Simulation summary

formula  symmetry  system  method  remark  result  experimental value
Ni3Ag2Bi  P-6m2  -  DFT-LDA  doubtful: it includes the strain energy of another functional's geometry  E_form 0.24 eV/atom  -
ScNi2Zn  Immm  -  HISS  -  volume per atom 13.5 Å3/atom  -
rock salt titanium(III) nitride  Fm-3m  -  PBEsol+DMFT  -  max. long-lived d moment (PM state) 0.108 Bohr magnetons; largest instantaneous d-electron local moment 1.427 Bohr magnetons; quasi-particle mass in units of the bare band mass 1.190  -
ZrGa2In  P4/mmm  -  DFT (PBEsol)  -  theoretical density 7.764 g/cm3; mean nearest-neighbour distance 2.938 Å; unit-cell parameter a 4.290 Å; lattice parameter c 4.016 Å; ⟨d⟩ from the In site to its 12 NNs 2.970 Å  -
CuAu2  C2/m  -  DFT (PBEsol)  without LO-TO splitting  highest Γ-point phonon frequency 178 1/cm  -
Cs2MgPbS4  I-42m  -  MS-B86bl  -  volume per atom 33.2 Å3/atom  -
NbRh2Al3  P4/mmm  -2% biaxial strain in the (001) plane  PET-OMat-S (machine-learned potential)  -  lowest zone-centre optic mode frequency (negative when imaginary) 108.1 1/cm  -
ordered Sr0.5Ca2.5GeO  I4/mmm  -  DFT (PBEsol)  -  Debye temperature from elastic constants 441.8 K  -
AgNi2Co3  P4/mmm  -  DFT (PBEsol)  -  volume per atom 11.5 Å3/atom  -
MgSnP2O8  C2/m  -  r2SCAN+D3(BJ)  doubtful  directional harmonic mean hole mass ⟨1/m_h*⟩⁻¹ 2.046 m_e  -
γ-GeSe  P63mc  -  rVV10  -  volume per atom 25.4 Å3/atom  GeSe (Pnma): volume = 22.57 Å³/atom (diffraction)
Eu2FeH6  Fm-3m  +0.5% biaxial strain in the (001) plane  DFT (r2SCAN)  -  lowest zone-centre optic mode frequency (negative when imaginary) 103.7 1/cm  -
LaSb2O4Cl  P4/mmm  -  DFT (r2SCAN)  -  effective mass of electrons 0.30 m_e  -
cubic potassium metatantalate  -  -1.5% biaxial strain in the (110) plane  WC  -  volume per atom 12.4 Å3/atom  unstrained KTaO3 (Pm-3m): volume = 12.69 Å³/atom (298 K, diffraction)
Li3CrMo2O6  C2/m  -  optB86b-vdW  not the ground state  calculated band gap E_g 0.00 eV  -
SnGe4Pb7  P3m1  -  DFT (r2SCAN)  -  volume per atom 28.6 Å3/atom  -
TiSi3C4  Pmm2  +1% biaxial strain in the (001) plane, other dimensions held  hybrid DFT (HSE06)  -  calculated band gap E_g 2.22 eV  -
α-elemental nitrogen  Pa-3  at 3 GPa  HSE06+D3  -  volume per atom 16.0 Å3/atom  -
LaZrN2  R-3m  -  DFT (PBEsol)  -  Debye temperature from elastic constants 550.8 K  -
ZrSe5  Cmcm  -  r2SCAN+D3(BJ)  -  longest Zr bond length in the first coordination shell 2.769 Å  -
Rb2Li2SrP2  R-3m  -  MACE-MPA-0 (machine-learned potential)  -  Hill-averaged shear modulus G_H 8.04 GPa; polycrystalline Young's modulus (Hill) 21.40 GPa; C11 51.39 GPa; C12 14.01 GPa; C13 12.08 GPa; C33 24.36 GPa  -
B2 YIr  Pm-3m  -  DFT (PBEsol)  -  bulk resistivity at room temperature 5.9 μΩ-cm  -
MoNi5  Cmmm  -  SevenNet-0 (machine-learned potential)  -  lowest zone-centre optic mode frequency (negative when imaginary) 164.7 1/cm  -
ZrCo2Al  I4/mmm  -  hybrid DFT (HSE06)  -  magnetic moment 0.73 μB/atom  ZrCo2Al (Fm-3m): saturation moment per atom = 0.152 μB (at 4.2 or 5 K)